Computed values

Formula; Space group; System; Theory; Remark; Result
LaCaGe3; #63; -; a learned potential, on a structure that the potential relaxed and DFT didn't; -; "volume by a learned potential, on a structure that it relaxed and DFT didn't 23.90 Å³ per atom; formation energy by a learned potential, on a structure that it relaxed and DFT didn't -0.667 eV per atom; energy above rivals by a learned potential, on a structure that it relaxed and DFT didn't 57 meV per atom"
Mg4ZnSe5; R3m; -; a hybrid's calculation of manganese's light (HSE06 ΔSCF on r2SCAN+U's structure, scaled to measurement); -; energy of Mn²⁺'s emission 2.2 eV
D019 SnFe3; #194; (10-10) face; DFT (r2SCAN); -; surface energy 1.2 J/m²
BiMg3N; #194; -; DFT (r2SCAN); -; volume 17 Å³ per atom
CuLiO2; #12; -; r2SCAN+U+rVV10; -; net moment 0.0 μB per atom
SmAl4C3N; P21/m; -; DFT (r2SCAN); 4f moments left out; net moment 0.0 μB per atom
Nb3IrLa12O28; #6; -; hybrid DFT (HSE06); the magnetic order is undecided; net moment 0.0 μB per atom
IrZr3; #223; -; DFT (r2SCAN); -; net moment 0.0 μB per atom